Computed values

Task: estimate the a Pourbaix diagram (r²SCAN, with tabulated energies of ions and oxides) result for Ba$_2$CuScO$_4$ (P4/mmm, #123) (pH: 7).
Answer: ΔG$_{pbx}$ (pH 7, 1.23 V) 0.55 eV per atom, dissolved plus gaseous atom fraction on an O- and H-free basis (pH = 7, E = 1.23 V) 50 % and Pilling–Bedworth ratio for the O-containing solids formed at pH 7 and 1.23 V 0.4

Task: estimate the a Pourbaix diagram (r²SCAN, with tabulated energies of ions and oxides) result for CsCl-type TmCd (Pm-3m) (pH: 7).
Answer: ΔG$_{pbx}$ (pH 7, 1.23 V) 5.89 eV per atom, dissolved plus gaseous atom fraction on an O- and H-free basis (pH = 7, E = 1.23 V) 100 % and Pilling–Bedworth ratio for the O-containing solids formed at pH 7 and 1.23 V 0.0

Q: What does a Pourbaix diagram (r²SCAN, with tabulated energies of ions and oxides) give for Sr$_2$Ga$_2$O$_5$ (Pbca, #61) (pH: 7)?
A: The ΔG$_{pbx}$ (pH 7, 1.23 V) is 0.33 eV per atom, the dissolved plus gaseous atom fraction on an O- and H-free basis (pH = 7, E = 1.23 V) is 50 % and the Pilling–Bedworth ratio for the O-containing solids formed at pH 7 and 1.23 V is 0.4.

Task: estimate the a Pourbaix diagram (r²SCAN+rVV10, with tabulated energies of ions and oxides) result for BGGS (P1, #1) (pH: 7).
Answer: ΔG$_{pbx}$ (pH 7, 1.23 V) 5.06 eV per atom, dissolved plus gaseous atom fraction on an O- and H-free basis (pH = 7, E = 1.23 V) 80 % and Pilling–Bedworth ratio for the O-containing solids formed at pH 7 and 1.23 V 0.2

Task: estimate the a Pourbaix diagram (r²SCAN, with tabulated energies of ions and oxides) result for EuNiIn5 (P4/mmm) (pH: 7).
Answer: ΔG$_{pbx}$ (pH 7, 1.23 V) 4.37 eV per atom, dissolved plus gaseous atom fraction on an O- and H-free basis (pH = 7, E = 1.23 V) 29 % and Pilling–Bedworth ratio for the O-containing solids formed at pH 7 and 1.23 V 2.0

Task: estimate the a Pourbaix diagram (r²SCAN, with tabulated energies of ions and oxides) result for Nb$_3$AlC (Cmcm, #63) (pH: 7).
Answer: ΔG$_{pbx}$ (pH 7, 1.23 V) 7.52 eV per atom, dissolved plus gaseous atom fraction on an O- and H-free basis (pH = 7, E = 1.23 V) 20 % and Pilling–Bedworth ratio for the O-containing solids formed at pH 7 and 1.23 V 2.1

Task: estimate the a Pourbaix diagram (r²SCAN, with tabulated energies of ions and oxides) result for ScNi$_2$In$_2$ (P-3m1, #164) (pH: 7).
Answer: ΔG$_{pbx}$ (pH 7, 1.23 V) 4.22 eV per atom, dissolved plus gaseous atom fraction on an O- and H-free basis (pH = 7, E = 1.23 V) 40 % and Pilling–Bedworth ratio for the O-containing solids formed at pH 7 and 1.23 V 1.8

Task: estimate the a Pourbaix diagram (r²SCAN, with tabulated energies of ions and oxides) result for BaSr$_{23}$Zr$_4$O$_{32}$ (Cmmm, #65) (pH: 7).
Answer: ΔG$_{pbx}$ (pH 7, 1.23 V) 0.78 eV per atom, dissolved plus gaseous atom fraction on an O- and H-free basis (pH = 7, E = 1.23 V) 86 % and Pilling–Bedworth ratio for the O-containing solids formed at pH 7 and 1.23 V 0.1

Task: estimate the a Pourbaix diagram (r²SCAN+U, with tabulated energies of ions and oxides) result for V$_5$O$_{12}$ (P2$_1$/c, #14) (pH: 7).
Answer: ΔG$_{pbx}$ (pH 7, 1.23 V) 0.14 eV per atom, dissolved plus gaseous atom fraction on an O- and H-free basis (pH = 7, E = 1.23 V) 100 % and Pilling–Bedworth ratio for the O-containing solids formed at pH 7 and 1.23 V 0.0